When GeMoS₈Y₂ (#119) is calculated with GGA-PBE (remark: doubtful: it includes the strain energy of another functional's geometry), the formation energy per atom is -1.01 eV atom⁻¹.
We ran rev-vdW-DF2 on NbReS₂Se₂ (#187) and found that its formation energy per atom is -0.62 eV atom⁻¹.
When ordered Si₀.₂₅Ge₁.₇₅Mo (#6) is calculated with GGA-PBEsol, the formation energy per atom is -0.29 eV atom⁻¹.
When Re2MoO9 (P4/mmm) is calculated with GGA-PBE, the formation energy per atom is -1.71 eV atom⁻¹.
We ran LDA on scandium copper indium oxide (ScCu₂InO₄) (#12) and found that its formation energy per atom is -1.94 eV atom⁻¹.
When InS (indium(II) sulfide) (#225) is calculated with optB86b-vdW, the formation energy per atom is -0.55 eV atom⁻¹. Experiment gives InS (Pnnm) a formation enthalpy of -33 kcal/mol (298 K).
We ran PW91 on RuCuAl4 (P4/mmm) (remark: doubtful: it includes the strain energy of another functional's geometry) and found that its formation energy per atom is -0.30 eV atom⁻¹.
We ran AM05 on barium zirconium titanium oxide (Ba₂Zr₂Ti₃O₁₂) (#148) (remark: doubtful: it includes the strain energy of another functional's geometry) and found that its formation energy per atom is -3.22 eV atom⁻¹.
We ran GGA-PBE on the Mn-Rh-Ni-Ga compound Mn₆Rh₆NiGa₂ (#227) and found that its formation energy per atom is -0.23 eV atom⁻¹.
When terbium cobalt silicide (TbCo₈Si₃) (#15) is calculated with GGA-PBE, the formation energy per atom is -0.43 eV atom⁻¹.
We ran LAK on LaNbO₄ (lanthanum orthoniobate) (#115) and found that its formation energy per atom is -3.10 eV atom⁻¹.
When ordered Zr₀.₅Ti₀.₅S₂ (#166) is calculated with r²SCAN, the formation energy per atom is -1.29 eV atom⁻¹.
We ran GGA-PBE on GaP₄Sb₃ (#8) (remark: doubtful: it includes the strain energy of another functional's geometry) and found that its formation energy per atom is 0.09 eV atom⁻¹.
We ran GGA-PBE on tantalum vanadium carbide (TaVC) (#156) and found that its formation energy per atom is -0.53 eV atom⁻¹.
When hafnium tin sulfide (HfSnS₄) (#164) is calculated with PBE+D3(BJ), the formation energy per atom is -1.12 eV atom⁻¹.
When titanium zinc nitride (Ti₂ZnN₂) (#99) is calculated with RPBE, the formation energy per atom is -0.71 eV atom⁻¹.
We ran TPSS on GeHfO₈TiZr (#82) (remark: doubtful: it includes the strain energy of another functional's geometry) and found that its formation energy per atom is -3.00 eV atom⁻¹.
We ran GGA-PBE on Co2AgAl2 (I4/mmm) and found that its formation energy per atom is -0.20 eV atom⁻¹.
We ran MACE-MPA-0 (machine-learned potential) on the Ni-Ag-Hg compound NiAg₂Hg (#12) and found that its formation energy per atom is 0.16 eV atom⁻¹.
When GeHgLa₂O₆ (#123) is calculated with GGA-PBEsol, the formation energy per atom is -1.95 eV atom⁻¹.
When Bi₂Ge₂Te₅ (#8) is calculated with optB88-vdW, the formation energy per atom is -0.13 eV atom⁻¹. As measured, Bi2Ge2Te5 (P-3m1) has a formation enthalpy of -210 kJ/mol, or -0.2418 eV/atom (powder, 298 K, EMF of concentration cells).
When zincblende Si₀.₅Ge₀.₅ (#216) is calculated with PW91, the formation energy per atom is 0.03 eV atom⁻¹.
When the Ta-Ru-Ir-Co compound Ta₂Ru₂IrCo₃ (#12) is calculated with MACE-MPA-0 (machine-learned potential), the formation energy per atom is -0.26 eV atom⁻¹.
We ran MACE-MPA-0 (machine-learned potential) on gamma-Cu₃Sn and found that its formation energy per atom is 0.06 eV atom⁻¹. When Cu3Sn (phase not stated) is measured, the formation enthalpy is -8 kcal/mol (298 K).